First-principles data

the study of doping limits (r2SCAN, against HSE06's band edges) predicts that Cs3CuS2 (R-3c) has a n-type doping limit below the conduction-band bottom of 0.42 eV, a p-type doping limit above the valence-band top of 0.11 eV and a lower doping limit of 0.11 eV. r2SCANh gives Mg3Zn12SiSe16 (I-4m2) a calculated band gap with spin-orbit coupling of 0.94 eV, a density of 4.68 g/cm³ and an energy above competing phases of 86 meV/atom. r2SCAN+rVV10 gives Hf4In5Al (Cmmm) an energy of formation of -0.18 eV/atom. r2SCAN predicts that the (10-1) facet of Mo6Fe3NiN2 (P21) has a surface energy of 2.70 J/m2. r2SCAN gives Mn4Fe3Al (R-3m) a calculated band gap of 0.00 eV. DD-RSH-CAM with spin-orbit coupling gives Cd2Si(P2O7)2 (C2/c) a calculated excess of the least direct gap over the band gap by DD-RSH-CAM of 0.07 eV. r2SCAN+rVV10 predicts that Cu2GeTe2Se (Cmc21) has a net moment of 0.00 μB/atom. r2SCAN predicts that the (001) facet of SrMg8Zn4 (I4/mmm) has a surface energy of 0.81 J/m2. HSE06 gives åkermanite-type Ba2CoGe2O7 a calculated least direct gap of 3.78 eV, a density of 4.99 g/cm³ and an energy above competing phases of -18 meV/atom. r2SCAN predicts that TaNiB (Cmcm) has an energy of formation of -0.64 eV/atom. r2SCAN gives Sm2O3 (P-3m1) a binding energy of a hydrogen-like acceptor of 84.53 meV, an orbital radius of a hydrogen-like acceptor of 4.4 Å, a binding energy of a hydrogen-like donor of 42.29 meV, an orbital radius of a hydrogen-like donor of 8.5 Å and a static permittivity that screens a point charge of 19.7. r2SCAN gives a neutral V_N center in CaHfN2 (P43212) a change of the net moment by a vacancy of 0.00 μB. r2SCAN gives HfNi4P2 (P42/mnm) (no spin) a density of 9.46 g/cm³, a cohesive energy of 5.34 eV/atom and a states at Fermi level of 0.774 per eV per atom. r2SCAN predicts that Ag2HfO3 (C2/m) has an energy of formation of -1.93 eV/atom. r2SCAN predicts that Fe3Ni5 (I4/mmm) has a mean energy of a set of vacancies of 1.68 eV. r2SCAN+U gives ErMoF6 (Fm-3m) a volume of 18.5 Å³/atom. vdW-DF-cx predicts that YAgBi2 (P4/nmm) has a net moment of 0.00 μB/atom. r2SCAN+rVV10 gives the (11-1) surface of P4O3S6 (P21/m) a surface energy of 0.14 J/m2. an estimate of Ce³⁺'s light (PBEsol ΔSCF and a learned potential's force constants) gives LiSr2O2Cl (R-3m) an estimated Stokes shift of Ce³⁺ of 1.04 eV and an estimated width of each of Ce³⁺'s two emission bands at 300 K of 414 meV. HSE06 predicts that SnWO4 (Pnna) has a calculated band gap of 2.39 eV. Experiment gives it a band gap of 1.7 eV (α, approximate). r2SCAN gives the (01-18) surface of Zr4CN3 (R-3m) an adsorption energy of H by r2SCAN of -0.30 eV, an adsorption energy of N by r2SCAN of -0.45 eV and an adsorption energy of H less that of N by r2SCAN of 0.15 eV. r2SCAN predicts that Nb3S5 (P1) has a bulk modulus of 90 GPa. r2SCAN gives the (311) surface of CaSc2O4 (Fd-3m) a surface energy of 1.37 J/m2. r2SCAN gives Ag2CuAsSe4 (I-42m) an energy of formation of -0.10 eV/atom. HSE06 gives RuMo7Se16 (P1) a calculated band gap of 0.72 eV. r2SCAN gives Ti2SiC (P63/mmc) a volume of 12.9 Å³/atom. RPA, on RPBE's structures predicts that the (001) surface of Y4Pt3Zn (Pmm2) (sites: 2) has an adsorption energy of H in the RPA of -0.60 eV, an adsorption energy of CO in the RPA of -1.20 eV and an adsorption energy of H less that of CO in the RPA of 0.60 eV. r2SCAN+rVV10 gives Pb27Ti2TaO33 (P1) a density of 9.36 g/cm³, an energy above competing phases of 26 meV/atom, a cohesive energy of 4.67 eV/atom and a states at Fermi level of 0.08 per eV per atom. r2SCAN gives the (311) facet of Hf4NiRh (F-43m) (no spin) a surface energy of 2.14 J/m2. r2SCAN predicts that the (013) facet of Mg4NiPb (Immm) (no spin) has a work function of 3.48 eV. HSE06 predicts that Mg2TeO5 (Cmcm) has an energy of formation of -1.94 eV/atom. r2SCAN gives triclinic Mn4Al11 a volume of 14.2 Å³/atom. Experiment gives it a volume of 14.45 Å³/atom (diffraction).